- ordered CuIn0.5Ga0.5O2 (space group P2/m, no. 10), under uniaxial strain of -2% in the [100] direction: PET-MAD-S 1.6 (machine-learned potential) volume 12.1 Å³ per atom
- Fe2PtPd (space group Pmmm, no. 47): LDA energy of formation -0.06 eV per atom
- ordered In0.6Al0.4P (space group I-4m2, no. 119): HSE06 calculated smallest direct gap 2.067 eV [experimental value: In0.6Al0.4P (alloy, P63mc): band gap 2.23 eV (nanostructure, 300 K, photoluminescence)]
- Ga7N4P3 (space group R3m, no. 160): PET-OMAD-S (machine-learned potential) lowest optical phonon at the zone centre (negative if imaginary) 46.22 cm⁻¹
- tetragonal HfO2: PBE (remark: doubtful) lowest optical phonon at the zone centre (negative if imaginary) 41.60 cm⁻¹
- Nb3Sn (space group Pm-3m, no. 221), applied [001]–[110] shear of +3.6%: LDA density of states within about 0.2 eV of the Fermi level 0.988 states/eV per atom
- ordered Hf0.25Zr0.25Ti0.5Se2 (space group Pmm2, no. 25), applied [100]–[010] shear of +3.6%: HSEsol calculated smallest direct gap 0.644 eV
- ordered ScIn0.5Ga0.5O3 (space group P1, no. 1), P1 configuration, 57% heteroatomic pairs: r2SCAN (remark: doubtful: it includes the strain energy of another functional's geometry) energy of formation -2.80 eV per atom
- HfTiN2 (space group Pmmn), -0.75% biaxial strain in the (001) plane: PBEsol density of states within about 0.2 eV of the Fermi level 0.360 states/eV per atom
- TiGeC2 (space group P6_3mc, no. 186): PBEsol energy of formation 0.20 eV per atom
- cubic InP (space group F-43m, no. 216), biaxially strained by -4.5% in the (001) plane: Vashishta (force field) energy relative to the unstrained cell 29.35 meV/atom, mean in-plane stress, positive in tension -3.847 GPa
- ordered Ta0.5Nb0.5As (space group Imm2, no. 44), biaxially strained by -1% in the (001) plane: PBEsol calculated band gap 0.00 eV
- CoAgSn2 (space group P-3m1, no. 164): MACE-MPA-0 (machine-learned potential) volume 20.1 Å³ per atom
- cubic Rb3Bi, under uniaxial strain of -0.75% in the [111] direction: LDA volume 40.8 Å³ per atom
- Li8PbGeO8 (space group Amm2, no. 38): SevenNet-0 (machine-learned potential) (remark: without LO-TO splitting) top optical phonon 660 cm⁻¹
- TiMoS4 (space group P2/m, no. 10), biaxially strained by +3% in the (001) plane: LDA density of states within about 0.2 eV of the Fermi level 0.641 states/eV per atom, energy relative to the unstrained cell 19.01 meV/atom, mean in-plane stress, positive in tension 5.366 GPa
- SiGe (space group Imm2): PBEsol volume 21.3 Å³ per atom
- V3Te4 (space group C2/m): r2SCAN calculated band gap 0.00 eV
- SrAs2O6 (space group P-31m, no. 162): LDA lattice constant a 4.867 Å, lattice constant c 5.362 Å, density 5.034 g/cm³, mean distance to the nearest neighbour 1.912 Å, shortest distance from Sr to its first shell of neighbours 2.479 Å, longest distance from Sr to its first shell of neighbours 2.479 Å [experimental value: a = 4.85, c = 5.41 Å (PbSb2O6 type)]
- Pb4SiC3 (space group P3m1), at 6 GPa: LDA density of states within about 0.2 eV of the Fermi level 0.250 states/eV per atom
- PbGeTi2O6 (space group P4/mmm, no. 123), in the unit cell of PbSnTi2O6: PBE+U calculated band gap 2.30 eV
- TaVMoO8 (space group Cm, no. 8), pressure: 10 GPa: TASK calculated smallest direct gap 2.102 eV
- GeBiSbTe4, two-dimensional structure, isotropic in-plane strain of +0.5%: revPBE (remark: doubtful: the gap is so narrow that the bands may be inverted) mean electron mass 0.09 electron masses
- BiSb3Se3Te3, two-dimensional structure, isotropic in-plane strain of -1.2%: PBE (remark: doubtful) electron affinity 4.08 eV
- Co5MnO12 (space group C2/m, no. 12): PBE+D3(BJ) volume 10.2 Å³ per atom
- WTi3Si4 (space group Pm, no. 6), pressure: 7.5 GPa: MACE-MPA-0 (machine-learned potential) volume 13.8 Å³ per atom
- ordered Sn0.125Si0.875 (space group Pm, no. 6), biaxially strained by -1% in the (001) plane: PET-OMat-S (machine-learned potential) volume 21.7 Å³ per atom
- Al3SbAs2 (space group I-4m2, no. 119): r2SCAN+rVV10 volume 24.8 Å³ per atom
- delafossite CuRhO2 (space group R-3m), +3% biaxial strain in the (0001) plane, other dimensions held: PBEsol energy relative to the unstrained cell 20.24 meV/atom, mean in-plane stress, positive in tension 9.246 GPa
- Pt2Si (space group I4/mmm, no. 139): PBEsol density of states within about 0.2 eV of the Fermi level 0.254 states/eV per atom, mean Fermi velocity 10.41 10⁵ m/s, Drude plasma energy (mean over directions) 7.045 eV, Drude plasma energy (in the basal plane) 5.912 eV, Drude plasma energy (along c) 8.887 eV, resistivity times mean free path, ρλ (mean over directions) 11.28 10⁻¹⁶ Ω m²
- PrCo3Si2 (space group Imma): PBE lattice constant a 6.857 Å, lattice constant b 9.297 Å, lattice constant c 5.358 Å
- ordered In0.75Ga0.25Te0.5Se0.5 (space group P3m1, no. 156), +1% strain along the [1-100] axis, no transverse cell relaxation: HSE03 calculated smallest direct gap 0.586 eV